Computed values

Q: What does r²SCAN give for orthorhombic InAl2PAs2 (No. 44)?
A: The ΔEf is -0.6 eV atom⁻¹.

Q: What does TPSS give for chalcopyrite copper thiogallate (No. 122) (biaxially strained by +2.4% in the (100) plane)?
A: The calculated minimum direct energy gap is 0.886 eV.
Measurements on unstrained CuGaS2 (chalcopyrite, I-42d) find a band gap of 2.38 eV (298 K).

Task: estimate the GGA-PBEsol result for wurtzite cadmium monosulfide (No. 186) (remark: without LO-TO splitting).
Answer: highest Γ-point phonon frequency 296 1/cm
In the lab, CdS (F-43m) shows a highest zone-centre phonon of 246 cm⁻¹ (film, 4.1 nm, 100 K, in situ resonant Raman).

Q: What does LDA give for orthorhombic Al6PAs3Sb2 (No. 25) (uniaxial [010] strain of -1.2%)?
A: The a is 4.040 Å, the cell length b is 4.090 Å, the c lattice constant is 17.35 Å, the ρ is 3.831 g cm⁻³, the ⟨dNN⟩ is 2.477 Å and the shortest Al–neighbor distance in the first coordination shell is 2.397 Å.

Q: What does SevenNet-0 (machine-learned potential) give for YAlO3 (R32)?
A: The B0 is 166 GPa.
Experiment gives YAlO3 (Pnma) a bulk modulus of 204 GPa (room-temperature measured value quoted from Poirier).

Task: estimate the GGA-PBEsol result for hexagonal VReS4 (No. 187) (external pressure of 2 GPa).
Answer: DOS within ~0.2 eV of EF 0.845 states/eV per atom

Task: estimate the GGA-PBEsol result for tetragonal CoCuAl (No. 107).
Answer: mean Fermi velocity ⟨vF⟩ 3.997 10⁵ m/s, Hill shear modulus 80.26 GPa, VRH Young's modulus 208.7 GPa, elastic stiffness c11 238.2 GPa, elastic stiffness c12 138.8 GPa and elastic stiffness c13 151.8 GPa

Q: What does GGA-PBE give for Li2RhAl (F-43m)?
A: The DOS within ~0.2 eV of EF is 0.332 states/eV per atom and the mean Fermi velocity ⟨vF⟩ is 7.825 10⁵ m/s.

Q: What does HSE06@PBE give for monoclinic InAl2N3 (No. 9) (biaxially strained by -0.75% in the (001) plane)?
A: The calculated minimum direct energy gap is 3.318 eV.

Q: What does GW (G₀W₀@PBE) give for GaBNP (P3m1)?
A: The calculated minimum direct energy gap is 1.325 eV.

Q: What does HSE03 give for rhombohedral ordered Ge0.75Si0.25 (No. 166) ([11-20], [1-100] shear strain component = +4.5%)?
A: The calculated minimum direct energy gap is 0.636 eV.

Q: What does PET-MAD-S 1.6 (machine-learned potential) give for rhombohedral CuBiSe2 (No. 160)?
A: The volume is 27 Å³/atom.

Q: What does LDA give for hexagonal ordered In0.5Ga0.5S (No. 187)?
A: The lowest optical phonon frequency at Γ (imaginary shown as negative) is 20.65 1/cm.

Task: estimate the GGA-PBEsol result for orthorhombic In3Ga3PAs5 (No. 25).
Answer: volume 25 Å³/atom

Task: estimate the GGA-PBE result for rhombohedral ordered Hg0.5Zn0.5Te (No. 160) (biaxially strained by -1.2% in the (0001) plane) (remark: without LO-TO splitting).
Answer: highest Γ-point phonon frequency 173 1/cm

Q: What does GGA-PBE give for Pb2HfTiO6 (Pmm2) (+0.8% biaxial strain in the (001) plane) (remark: doubtful)?
A: The reciprocal of the direction-averaged inverse hole effective mass is 0.569 m_e.

Task: estimate the MACE-MPA-0 (machine-learned potential) result for tetragonal Ga2Al2NSb3 (No. 115) (remark: doubtful: it relaxed to a cell whose proportions differ from the given one's by over 8%).
Answer: lowest optical phonon frequency at Γ (imaginary shown as negative) 45.69 1/cm

Task: estimate the LDA result for tetragonal HfFeCo3Ni3 (No. 99).
Answer: DOS within ~0.2 eV of EF 0.933 states/eV per atom, spin polarization ratio near the Fermi energy -52.18 % and largest on-site spin moment 2.712 μB

Q: What does GGA-PBE give for tetragonal Ba2TiTaO6 (No. 123) (biaxially strained by -3% in the (001) plane)?
A: The DOS within ~0.2 eV of EF is 0.224 states/eV per atom, the energy difference ΔE with respect to the unstrained lattice is 29.58 meV atom⁻¹ and the ⟨σ∥⟩ (tension positive) is -12.44 GPa.

Q: What does PBE+D3(BJ) give for hexagonal ordered W0.5Mo0.5S2 (No. 187)?
A: The ε(0) is 12.

Q: What does MACE-MPA-0 (machine-learned potential) give for monoclinic Cr7MoN8 (No. 8) (biaxially strained by -0.75% in the (001) plane) (remark: doubtful: the cells may differ in a second way, such as a distortion that only some of them made, so their differences needn't come from the stated change)?
A: The energy difference ΔE with respect to the unstrained lattice is 0.861 meV atom⁻¹ and the ⟨σ∥⟩ (tension positive) is -1.982 GPa.

Q: What does GGA-PBE give for rhombohedral zinc silicon nitride (No. 160) (biaxially strained by -2.4% in the (0001) plane)?
A: The volume is 10 Å³/atom.

Q: What does rev-vdW-DF2 give for hexagonal PbCdS2 (No. 187)?
A: The ΔEf is -0.4 eV atom⁻¹.

Task: estimate the PET-OMAD-S+D3(BJ) (machine-learned potential) result for MgHg3Ti2Se8 (C2).
Answer: lowest optical phonon frequency at Γ (imaginary shown as negative) 17.03 1/cm

Q: What does GGA-PBEsol give for hexagonal Ni6MoSi6 (No. 191) (remark: doubtful: it includes the strain energy of another functional's geometry)?
A: The ΔEf is -0.6 eV atom⁻¹.

Task: estimate the PBE+D3(BJ) result for 2H-tungsten(IV) selenide (uniaxial [0001] strain of -1.2%).
Answer: lowest optical phonon frequency at Γ (imaginary shown as negative) 28.88 1/cm and average electronic part of the relative permittivity 13.37

Task: estimate the LDA result for MgCu2SiSe4 (Pmn21) (-4.5% uniaxial strain along [100]).
Answer: calculated Eg 0.7 eV

Task: estimate the GGA-PBE result for monoclinic RuRh (No. 5) (biaxially strained by -0.5% in the (010) plane).
Answer: DOS within ~0.2 eV of EF 0.956 states/eV per atom

Task: estimate the MACE-MPA-0 (machine-learned potential) result for tetragonal BaWSb2 (No. 139) (remark: without LO-TO splitting).
Answer: highest Γ-point phonon frequency 155 1/cm

Task: estimate the WC result for Ni2SiO4 (Fd-3m) (spins ferromagnetic).
Answer: ΔEf -1.5 eV atom⁻¹
Measurements on Ni2SiO4 (Fd-3m) find a formation enthalpy of -1390 kJ/mol (powder, 298.15 K).

Q: What does GGA-PBEsol give for rhombohedral ordered GaAs0.8Sb0.2 (No. 160) (uniaxial [0001] strain of +1.2%)?
A: The c lattice constant is 50.48 Å, the ρ is 5.323 g cm⁻³, the ⟨dNN⟩ is 2.480 Å, the shortest Sb–neighbor distance in the first coordination shell is 2.565 Å, the maximum first-shell Sb–neighbour separation r_max is 2.661 Å and the mean strain normal to the load axis is -0.225 %.

Q: What does vdW-DF2 give for rhombohedral Au5Sb (No. 155) (remark: without LO-TO splitting)?
A: The highest Γ-point phonon frequency is 120 1/cm.